Computed values

* CuIn₂ (space group C2/m): PBE (remark: doubtful: it includes the strain energy of another functional's geometry) enthalpy of formation 0.1 eV/atom
* Bi₂PbTiO₆ (space group Pmm2): PBEsol ρ_calc 7.593 g cm⁻³, average distance from each atom to its closest neighbor 2.066 Å, lattice constant a 3.657 Å, b-axis lattice constant 7.709 Å, unit-cell parameter c 5.966 Å, mean bond length between the Ti site and its 5 nearest neighbours 1.923 Å
* Lu2PtCoC2 (space group Pmmm): MACE-MPA-0 (machine-learned potential) polycrystalline shear modulus in the Voigt-Reuss-Hill approximation 69.50 GPa, aggregate Young's modulus Y (VRH) 180.3 GPa
* α-MoB2 (space group P6/mmm), +1.5% shear strain between [0001] and [11-20]: r2SCAN average distance from each atom to its closest neighbor 1.960 Å, d_min(B–first shell) 1.743 Å, distance from B to its farthest first-shell neighbor 1.744 Å
* ZrMo₃N₄ (space group P2/m): WC DOS near E_F (about ±0.2 eV) 0.435 states/eV per atom
* Zr2TiPtSi4 (space group Pm), +2% biaxial strain in the (100) plane: r2SCAN distance from Si to its farthest first-shell neighbor 3.189 Å, strain component in the direction normal to (100) -1.786 %
* Bi₂Sr₂MgCu₂O₈ (space group I4/mmm): PBE+D3 volume 14 Å3/atom
* CrNbN2 (space group P4/mmm), -0.8% uniaxial strain along [001]: PBEsol volume 10 Å3/atom
* GaB₃N₂P₂ (space group Amm2): PBEsol distance from N to its farthest first-shell neighbor 1.903 Å
* In₂GaP₃ (space group P3m1): PET-OMat-S (machine-learned potential) volume 25 Å3/atom
* Na3LiI4 (space group R-3m): PBE polycrystalline shear modulus in the Voigt-Reuss-Hill approximation 8.52 GPa, aggregate Young's modulus Y (VRH) 21.73 GPa, C11 26.11 GPa, C12 11.19 GPa, C13 10.75 GPa
* lanthanum disilicate (space group Fd-3m), -0.8% [001] uniaxial strain: r2SCAN+rVV10 volume 11 Å3/atom [experiment: unstrained La2Si2O7 (P-1): volume 13.17 Å³/atom (diffraction)]